Compound  Symmetry  System  measured  Method  Cell volume per atom [Å3/atom]
layered lithium cobalt oxide  R3̄m  -  volume = 8.04 Å³/atom (298 K, diffraction)  PBEsol  8
cubic BAs  F-43m  -1.6% biaxial strain in the (111) plane  unstrained BAs (F-43m): volume = 13.63 Å³/atom (diffraction)  optB88-vdW  14
magnesium oxide (MgO)  -  +1.2% biaxial strain in the (001) plane  unstrained MgO (Fm-3m): volume = 9.28 Å³/atom (77 K, diffraction)  PET-OMAD-S (machine-learned potential)  10
L12 Zr₃Al  -  at 4 GPa  Zr3Al (Pm-3m) at ambient pressure: volume = 21.18 Å³/atom (diffraction)  LDA  19
L10 AuCu  P4/mmm  -  volume = 14.39 Å³/atom (diffraction)  MACE-MPA-0 (machine-learned potential)  15
rock-salt AgCl  Fm-3m  at 4 GPa  AgCl (Fm-3m) at ambient pressure: volume = 21.33 Å³/atom (diffraction)  PET-OMAD-S (machine-learned potential)  19
gallium arsenide (GaAs)  -  -1.5% biaxial strain in the (111) plane  unstrained GaAs (F-43m): volume = 22.59 Å³/atom (diffraction)  PBE  23
AgTi  I41/amd  -  AgTi (P4/mmm): volume = 17.17 Å³/atom (diffraction)  optB88-vdW  17